Calculated properties

compound, space group, case, functional, volume [Å³ per atom], experiment
Ba2ScHfO6, "Fm-3m, cubic", -, DFT-r2SCAN, 14.6, -
Lu4O, "Pm-3m, cubic", -, MACE-MPA-0 (machine-learned potential), 22.8, -
CdAlB4, "Immm, orthorhombic", -, DFT-PBEsol, 9.7, -
HfMoGe, "Pnma, orthorhombic", +1.5% axial strain in the [010] direction, DFT-r2SCAN, 17.2, -
Cd3BeSe4, R3m, -, DFT-r2SCAN, 25.9, -
Ca2LaSi6, "P6/mmm, hexagonal", -, DFT-r2SCAN, 20.9, -
KGaSnSeS3, "P1, triclinic", -, HSEsol, 28.1, -
Ba4PbTeSe4, "I4/m, tetragonal", -, PET-OMAD-S (machine-learned potential), 35.2, -
CoAlSi, "F-43m, cubic", -, DFT-r2SCAN, 13.5, -
Fe4HfSi3, "P4/mmm, tetragonal", "(001) biaxial strain, ε = -1%", MACE-MPA-0 (machine-learned potential), 11.4, -
rhombohedral LaCuO3, -, -2.4% axial strain in the [0001] direction, DFT-PBEsol, 11.2, unstrained LaCuO3 (R-3c): volume = 11.54 Å³/atom (diffraction)
NbMoRu, P4/nmm, -, HSE12s, 15.6, -